First-principles data

1. ZrTiCu in P4/mmm: HSE calculated band gap 0.0 eV
2. BaMg₂N₂ (barium magnesium nitride) in P3̄m1, #164, under 9 GPa: GGA-PBEsol calculated band gap 0.9 eV
3. CsKSb2O4 in C2: HSE formation energy -1.5 eV/atom
4. boron nitride (BN) in P6̄m2, #187, +1.5% [0001] uniaxial strain: vdW-DF-cx calculated smallest direct gap 4.234 eV; vs lab value: BN (hexagonal layered, P63/mmc): smallest direct gap 6.36 eV (film, 300 K, photocurrent excitation spectroscopy)